Q: What does DFT-LDA give for GaAl2As3 (Imm2) (-1.2% uniaxial strain along [100])?
A: The atomic volume is 22 Å³/atom.

Q: What does GGA-PBEsol give for CuAgB2C2 (P-3m1)?
A: The atomic volume is 10 Å³/atom.

Task: estimate the PET-MAD-S 1.6+D3(BJ) (machine-learned potential) result for ordered CdS0.5Te0.5 (P3m1).
Answer: atomic volume 29 Å³/atom

Q: What does PBE+D3(BJ) give for ScIn2Bi2As (scandium indium bismuth arsenide) (P-6m2)?
A: The atomic volume is 35 Å³/atom.

Q: What does GGA-PBEsol give for ordered Zr0.5Hf0.5O2 (P4/mmm) (pressurized to 10 GPa)?
A: The atomic volume is 10 Å³/atom.

Q: What does PET-OMAD-S (machine-learned potential) give for ordered Cd0.5Hg0.5S (P3m1)?
A: The atomic volume is 25 Å³/atom.

Experiment gives unstrained HgGa2S4 (I-4) a volume of 22.21 Å³/atom (diffraction).
Task: estimate the r2SCAN meta-GGA result for mercury thiogallate (Ama2) (ε_biax = +2.4% in the (001) plane).
Answer: atomic volume 23 Å³/atom

Q: What does rev-vdW-DF2 give for Al3B3N5P (Amm2)?
A: The atomic volume is 11 Å³/atom.

Q: What does MACE-MPA-0 (machine-learned potential) give for SrCaTi2O6 (strontium calcium titanium oxide) (Fm-3m)?
A: The atomic volume is 12 Å³/atom.

Task: estimate the GGA-PBE result for ZrTiN (zirconium titanium nitride) (Cmmm) (+1% strain applied along the [010] axis).
Answer: atomic volume 14 Å³/atom

Task: estimate the MACE-MPA-0 (machine-learned potential) result for BiMn2VO7 (Cm) (+2% biaxial strain in the (001) plane).
Answer: atomic volume 13 Å³/atom

Task: estimate the GGA-PBEsol result for BiFeO6PbSr (F-43m) (pressurized to 9 GPa) (remark: not the ground state).
Answer: atomic volume 13 Å³/atom

Q: What does DFT-LDA give for Mg3SiSe (P3m1)?
A: The atomic volume is 21 Å³/atom.

Q: What does PW91 give for MoSTe (F-43m)?
A: The atomic volume is 23 Å³/atom.

Task: estimate the GGA-PBEsol result for PbCaHf2O6 (lead calcium hafnium oxide) (P4/mmm) (pressurized to 1.5 GPa).
Answer: atomic volume 14 Å³/atom

Q: What does MACE-MPA-0 (machine-learned potential) give for MgS3TeZn3 (P3m1) (+1.5% strain applied along the [11-20] axis)?
A: The atomic volume is 23 Å³/atom.

In the lab, KZnP (P63/mmc) shows a volume of 24.48 Å³/atom (diffraction).
Q: What does r2SCAN meta-GGA give for KZnP (P63/mmc)?
A: The atomic volume is 24 Å³/atom.

Task: estimate the GGA-PBEsol result for Hf2Nb2N3 (hafnium niobium nitride) (R3m).
Answer: atomic volume 12 Å³/atom

Measurements on SrTiO3 (Pm-3m) find a volume of 11.85 Å³/atom (diffraction).
Q: What does MACE-MPA-0 (machine-learned potential) give for strontium titanate (P4mm)?
A: The atomic volume is 12 Å³/atom.

Task: estimate the EAM (force field) result for intermetallic Fe7Ni (P4/mmm).
Answer: atomic volume 12 Å³/atom

Task: estimate the r²SCAN+D3(BJ)-ATM+SOC result for Ga4Te2SeS (P3m1).
Answer: atomic volume 27 Å³/atom

Task: estimate the PET-OMat-S (machine-learned potential) result for TaNbCN (P-6).
Answer: atomic volume 12 Å³/atom

In the lab, unstrained BP (F-43m) shows a volume of 11.68 Å³/atom (diffraction).
Q: What does PET-OMat-S (machine-learned potential) give for c-boron phosphide (-3% strain applied along the [111] axis)?
A: The atomic volume is 11 Å³/atom.

In experiments on unstrained WSe2 (P63/mmc), the volume is 20.26 Å³/atom (diffraction).
Q: What does r²SCAN+rVV10 give for 2H-WSe2 (P63/mmc) (+2.4% biaxial strain in the (0001) plane)?
A: The atomic volume is 22 Å³/atom.